Task: estimate the TM result for tetragonal PtCu$_{2}$Ni (space group #123) (remark: doubtful: it includes the strain energy of another functional's geometry).
Answer: ΔE$_{f}$ -0.06 eV/atom

Q: What does rVV10 give for Ge2SSe3 (space group Cm) (-3.6% biaxial strain in the (001) plane, other dimensions held) (remark: without LO-TO splitting)?
A: The ω$_{max}$(Γ) is 385 cm^-1.

Task: estimate the PBEsol+U result for monoclinic ordered Cd$_{0.25}$Zn$_{0.75}$WO$_{4}$ (space group #3) (-1% biaxial strain in the (100) plane).
Answer: calculated minimum direct band gap 3.099 eV

Task: estimate the DFT-r2SCAN result for trigonal ordered Rb$_{0.5}$K$_{0.5}$Se$_{0.5}$S$_{0.5}$ (space group #156).
Answer: volumetric mass density 2.801 g/cm^3, mean nearest-neighbour (NN) spacing 2.809 Å, lattice parameter a 5.197 Å, unit-cell parameter c 5.971 Å and average distance from the Rb site to its 6 nearest neighbors 3.522 Å

Q: What does DFT-r2SCAN give for rhombohedral InAg$_{2}$NaCl$_{6}$ (space group #146) (-4.5% biaxial strain in the (0001) plane)?
A: The static dielectric constant is 7.5.

Task: estimate the DFT-r2SCAN result for trigonal ordered Cd$_{0.375}$Zn$_{0.625}$S$_{0.75}$Se$_{0.25}$ (space group #156) (remark: without LO-TO splitting).
Answer: ω$_{max}$(Γ) 338 cm^-1

Task: estimate the DFT-PBEsol result for Au3AsSe4 (space group P-43m) (on the lattice of Ag3AsSe4).
Answer: electronic density of states near the Fermi level (within about 0.2 eV) 0.557 states/eV per atom

In the lab, Mg2BaSb2 (P-3m1) shows a volume of 31.92 Å³/atom (diffraction).
Task: estimate the PET-MAD-S 1.6 (machine-learned potential) result for tetragonal Mg$_{2}$BaSb$_{2}$ (space group #139).
Answer: V/N 30.8 Å^3/atom

Task: estimate the DFT-HSE06 result for monoclinic In$_{3}$Hf$_{2}$Zn (space group #10).
Answer: V/N 20.6 Å^3/atom

Q: What does PET-OMAD-S (machine-learned potential) give for tetragonal Au$_{3}$Zr$_{2}$Cd (space group #123)?
A: The elastic constant C$_{44}$ is 58.82 GPa and the Poisson's ratio (Hill) is 0.404.

Q: What does DFT-r2SCAN give for trigonal WVNb (space group #164)?
A: The electronic density of states near the Fermi level (within about 0.2 eV) is 1.107 states/eV per atom.

Task: estimate the TASK result for monoclinic Mn$_{3}$HgS$_{2}$Te$_{2}$ (space group #8).
Answer: magnetic moment 0.00 μ_B/atom

Q: What does DFT-HSE06 give for monoclinic MoNbSi$_{4}$ (space group #12) (at 3 GPa)?
A: The electronic density of states near the Fermi level (within about 0.2 eV) is 0.223 states/eV per atom.

Task: estimate the DFT-r2SCAN result for hexagonal Ga$_{6}$ScY$_{2}$ (space group #191).
Answer: ΔE$_{f}$ -0.71 eV/atom

Q: What does DFT-r2SCAN give for monoclinic SnCaBa$_{2}$S$_{4}$ (space group #10) (remark: doubtful)?
A: The CBM effective mass is 0.48 m_0.

Task: estimate the DFT-PBEsol result for SrAg2SiS4 (space group I222) (remark: doubtful).
Answer: static dielectric constant 13.5

Q: What does DFT-HSE06 give for Nb2Co3Cu (space group R-3m) (remark: doubtful: the cells may be in different spin or electronic states, so their differences needn't come from the stated change; without LO-TO splitting)?
A: The ω$_{max}$(Γ) is 406 cm^-1.

Q: What does B1WC give for monoclinic Ga$_{2}$S$_{2}$Te (space group #9)?
A: The calculated band gap is 2.68 eV.

Q: What does DFT-PBEsol give for tetragonal NiLa$_{2}$O$_{2}$ (space group #139) (remark: doubtful: the cell's symmetry or starting geometry may have kept it from a lower structure)?
A: The magnetic moment is 0.10 μ_B/atom.

Q: What does DFT-HSE06 give for tetragonal AgCuBeGeSe$_{4}$ (space group #82)?
A: The calculated minimum direct band gap is 0.807 eV.

Q: What does r²SCAN+D3(BJ) give for triclinic AsCl$_{2}$Br (space group #1) (at 8 GPa) (remark: without LO-TO splitting)?
A: The ω$_{max}$(Γ) is 352 cm^-1.

Q: What does DFT (LDA) give for hexagonal VZr$_{3}$Hf$_{2}$N$_{6}$ (space group #189)?
A: The V/N is 10.9 Å^3/atom.

Task: estimate the DFT-HSE06 result for orthorhombic Zn$_{2}$NiCuSr (space group #63).
Answer: lowest optical phonon frequency at Γ (imaginary shown as negative) 47.89 cm^-1

Q: What does N12 give for tetragonal ordered Sn$_{0.75}$Ge$_{0.25}$O$_{2}$ (space group #115) (-1% biaxial strain in the (110) plane)?
A: The mean high-frequency relative permittivity is 3.946 and the n$_{∞}$ (orientational average) is 1.986.